| compound | symmetry | case | theory | remark | result | lab value |
|---|---|---|---|---|---|---|
| CdZn<sub>7</sub>Se<sub>2</sub>Te<sub>6</sub> | Pmm2, #25 | - | DFT-PBEsol | doubtful | static relative permittivity 11.6 | - |
| Ca-Mg-Y-Zn compound CaMgYZn | P4mm, #99 | - | DFT-r2SCAN | - | Fermi velocity averaged over the Fermi surface 3.407 10⁵ m/s; ħω_p (directional average) 3.538 eV; Drude ħω_p (ab-plane component) 3.531 eV; Drude plasma frequency for light polarized along c 3.552 eV; orientation-averaged ρλ product 17.73 10⁻¹⁶ Ω m²; product of resistivity and electron mean free path in the ab plane 18.22 10⁻¹⁶ Ω m² | - |
| iron selenide Fe<sub>3</sub>Se<sub>4</sub> | Fd-3m, #227 | at 5 GPa | SOGGA11 | doubtful | N(E) within ~0.4 eV of E<sub>F</sub> 1.073 states/eV per atom; spin polarisation in the vicinity of the Fermi level -32.28 %; max. atomic spin moment m<sub>s</sub> 1.593 μ_B | Fe3Se4 (C2/m): ordered moment 2.89 μB (for Fe, on one of the two iron sites, at 4.2 K, by neutron diffraction) |
| Ir3In2Al | P4/mmm | +1.2% biaxial strain in the (001) plane | PET-OMat-S (machine-learned potential) | without LO-TO splitting | maximum zone-center phonon frequency (no LO-TO splitting) 343 1/cm | - |
| nickel zirconium oxide NiZrO<sub>3</sub> | R-3, #148 | +1% biaxial strain parallel to (10-10) | MACE-MPA-0 (machine-learned potential) | - | frequency of the lowest Γ-point optical mode (negative values denote imaginary frequencies) 148.6 1/cm | - |
| yttrium nickel boride YNiB<sub>2</sub> | Amm2, #38 | +1.5% strain applied along the [100] axis | CHGNet 0.3.0 (machine-learned potential) | without LO-TO splitting | maximum zone-center phonon frequency (no LO-TO splitting) 892 1/cm | - |
| WSi<sub>2</sub>C<sub>3</sub> | P6<sub>3</sub>mc, #186 | - | DFT-HSE06 | - | cell volume per atom 11.1 Å3/atom | - |
| strontium nickel oxide SrNi<sub>4</sub>O<sub>8</sub> | R-3m, #166 | - | DFT-PBEsol | - | frequency of the lowest Γ-point optical mode (negative values denote imaginary frequencies) 89.15 1/cm | - |
| barium iridium hydride Ba<sub>2</sub>IrH<sub>5</sub> | I4mm, #107 | cell parameters taken from Sr<sub>2</sub>IrH<sub>5</sub> | DFT-HSE06 | - | computed minimum direct band gap 0.796 eV | - |
| NaLuPo<sub>2</sub> | R-3m, #166 | +2.4% strain applied along the [11-20] axis | DFT-r2SCAN | - | frequency of the lowest Γ-point optical mode (negative values denote imaginary frequencies) 67.87 1/cm; relative permittivity ε<sub>r</sub> (electronic contribution, averaged over directions) 7.686; directionally averaged long-wavelength refractive index 2.772 | - |
| InAl3P3Sb | P3m1 | - | DFT-PBEsol | - | hole conductivity effective mass (directional harmonic mean) 0.270 m₀; Hill-averaged shear modulus G<sub>H</sub> 35.28 GPa; E<sub>Hill</sub> 90.72 GPa; C11 121.4 GPa; C12 48.51 GPa | - |
| Sc-Au-Ag compound ScAuAg<sub>2</sub> | I4/mmm, #139 | - | DFT-PBEsol | - | B<sub>0</sub> 123 GPa | - |